Calculated properties

ordered Sc0.25Ga0.25Al0.5N [Pm], uniaxial strain ε = +1.5% along [010] | PET-MAD-S 1.6 (machine-learned potential) | energy difference ΔE with respect to the unstrained lattice 2.030 meV per atom | uniaxial tensile stress (negative in compression) 3.722 GPa
MgHg3S2Te2 [P3m1] | DFT (r2SCAN) | computed band gap 0.0 eV
ZrMn4In8 [I4/mmm] | DFT-PBE | enthalpy of formation 0.1 eV atom⁻¹
baria [P4/nmm] | vdW-DF-cx | cell volume per atom 20 Å³/atom
rhombohedral dibismuth triselenide, pressure: 1.5 GPa | PBE+D3(BJ) | lowest q = 0 optical phonon frequency ν_opt (minus sign if imaginary) 46.17 cm^-1
Ga5PAs4 [I-4] | MACE-MPA-0 (machine-learned potential) | cell volume per atom 23 Å³/atom
germanium | GFN1-xTB (tight binding) | Vickers hardness (empirical model) 4.986 GPa | polycrystalline P-wave velocity 4.789 km s⁻¹ | isotropic aggregate VS 2.584 km s⁻¹ | Debye temperature from elastic constants 296.1 K; vs experiment: Knoop hardness = 780 kgf/mm² (diamond, 300 K), longitudinal speed of sound = 5400 m/s, transverse speed of sound = 3.26 km/s, Debye temperature = 360 K (3-layer polytype, calorimetric, fitted where Cm = half of 3R)
WHfS2Se2 [P-6m2], at the lattice parameters of WMoS2Se2 | PBE+D3(BJ) | density of states N(E) averaged over approximately EF ± 0.2 eV 0.341 states/eV per atom
BiSbSe2Te, nanosheet, in-plane εxx = εyy = +1% | PET-OMat-S (machine-learned potential) (remark: without LO-TO splitting) | highest phonon wavenumber at q = 0 (without LO–TO splitting) 171 cm^-1
Cd3SSeTe [Cc] | DFT-PBE (remark: doubtful: it includes the strain energy of another functional's geometry) | enthalpy of formation -0.6 eV atom⁻¹
ordered In0.75Ga0.25P [P-43m], ε = -3% along [110], all other strain components zero | DFT-PBE | computed minimum vertical band gap 0.653 eV; vs experiment: In0.75Ga0.25P (P63mc): band gap = 1.6 eV (nanostructure, 10 K, photoluminescence assigned to band-to-band emission)
ordered In0.5Ga0.5P0.5Sb0.5 [Pm], -0.75% equibiaxial strain in (001) | SevenNet-0 (machine-learned potential) | energy difference ΔE with respect to the unstrained lattice 0.686 meV per atom | mean in-plane stress σ∥ (positive = tensile) -0.518 GPa
c-hafnium(IV) oxide | DFT-PBEsol | enthalpy of formation -3.7 eV atom⁻¹; vs experiment: HfO2 (phase not stated): formation enthalpy = -1140 kJ/mol (298 K)
K4P3 [Cmcm] | PBE+D3(BJ) | density of states N(E) averaged over approximately EF ± 0.4 eV 0.264 states/eV per atom
Nb4N [Pm-3m] | revTPSS (remark: doubtful: it includes the strain energy of another functional's geometry) | enthalpy of formation -0.4 eV atom⁻¹
ZrTiV2O8 [C222], -1% uniaxial strain along [100] | DFT-PBEsol | longest V–neighbour distance in the first coordination sphere 1.933 Å | mean transverse normal strain 0.434 %
ordered Cd0.5Zn0.5S [P3m1] | PBEsol+D3 | computed band gap 1.4 eV
TaSiC2 [P3m1] | r²SCAN+SOC (remark: doubtful) | density of states N(E) averaged over approximately EF ± 0.4 eV 0.171 states/eV per atom
CdSSe4 [Pmn2_1], uniaxial strain ε = -0.8% along [100] | PBE+D3(BJ) | hole effective mass (harmonic mean over directions) 0.391 m_0 | energy difference ΔE with respect to the unstrained lattice 0.343 meV per atom | uniaxial tensile stress (negative in compression) -0.390 GPa
CdPbSSe [P3m1] | MACE-MPA-0 (machine-learned potential) | cell volume per atom 33 Å³/atom
Na2LiNi3O6 [P-1], -4.5% biaxial strain in the (010) plane, other dimensions held | DFT-PBE | net magnetic moment μ 0.2 μ_B/atom
GaN [Fmm2] | rev-vdW-DF2 | computed minimum vertical band gap 1.662 eV; vs experiment: GaN (2H, P63mc): band gap = 3.4 eV
HfNiSi [F-43m], -2.25% biaxial strain in the (001) plane | DFT-PBE | energy difference ΔE with respect to the unstrained lattice 16.05 meV per atom | mean in-plane stress σ∥ (positive = tensile) -7.214 GPa
chalcopyrite copper aluminum selenide | DFT-PBE | cell volume per atom 22 Å³/atom; vs experiment: volume = 21.54 Å³/atom (diffraction)
CaMgTe2 [P3m1], +2.4% biaxial strain in the (0001) plane | PBE0@PBE | computed band gap 3.5 eV
In3Cu5O4 [Pm] | TPSS (remark: doubtful: the gap is so narrow that the bands may be crossed or inverted) | computed minimum vertical band gap 0.288 eV
ordered AlP0.75As0.25 [Cm] | PBE+D3 | computed band gap 1.5 eV
CdZnCl4 [P2/m] | rVV10 | cell volume per atom 23 Å³/atom
zirconium(IV) telluride [Pa-3] | PBE+D3(BJ) | energy difference ΔE with respect to the octahedral 1T phase 296.7 meV per atom
Sr2PdAu3Ge4 [C222] | PET-OMat-S (machine-learned potential) | cell volume per atom 22 Å³/atom
RuNiGeSi [Pmn2_1], uniaxial strain ε = -1% along [100] | DFT-PBEsol | energy difference ΔE with respect to the unstrained lattice 0.835 meV per atom | uniaxial tensile stress (negative in compression) -1.863 GPa
Mg3ZnO4 [Cmmm], +2.4% biaxial strain in the (001) plane | rigid-ion Morse (force field) | cell volume per atom 10 Å³/atom